* ScZnAlO$_{4}$ (space group R3m, no. 160), +2% biaxial strain in the (0001) plane, other dimensions held: PW91 computed smallest direct gap 3.198 eV
* Hf3ZrO8 (space group Amm2), +3% uniaxial strain along [001]: HSE06@PBE computed smallest direct gap 6.512 eV
* ordered InSe$_{0.5}$S$_{0.5}$, 2D form: r2SCAN+D3(BJ) computed smallest direct gap 2.231 eV
* LaN (space group P6$_{3}$mc, no. 186), on the lattice of AcN: HSE06 computed smallest direct gap 2.685 eV
* MgTe (space group F-43m): AM05 computed smallest direct gap 2.422 eV [measured: band gap 3.5 eV (quoted in the Experimental column of Table 1)]
* CaCu$_{2}$ZrS$_{4}$ (space group Pc, no. 7), +3.6% biaxial strain in the (100) plane: HSE06 computed smallest direct gap 1.579 eV
* PbMgSSe (space group R3m, no. 160): WC computed smallest direct gap 1.667 eV
* rutile GeO$_{2}$ (space group P4$_{2}$/mnm, no. 136): GW (G0W0 from PBE) computed smallest direct gap 4.227 eV [measured: band gap 4.68 eV (rutile)]
* WMoS2Se2 (space group P-6m2), -1% uniaxial strain along [1-100]: LDA computed smallest direct gap 1.337 eV [measured: WMoS2Se2 (alloy, P63/mmc): optical gap 1.74 eV (nanostructure, UV-Vis absorbance)]
* ZrSe$_{2}$, 2D form, on the lattice of PtSe2: HSE06 computed smallest direct gap 1.797 eV
* BN (space group P$\bar{6}$m2, no. 187), +2% biaxial strain in the (0001) plane, other dimensions held: HSE06 computed smallest direct gap 5.670 eV [measured: BN (hexagonal (h-BN), P63/mmc): smallest direct gap 6.45 eV (film, doped, 300 K, photocurrent excitation spectroscopy)]
* CsBaClI2 (space group P4/mmm), on the lattice of CsPbClI2: HSE06@PBE computed smallest direct gap 4.882 eV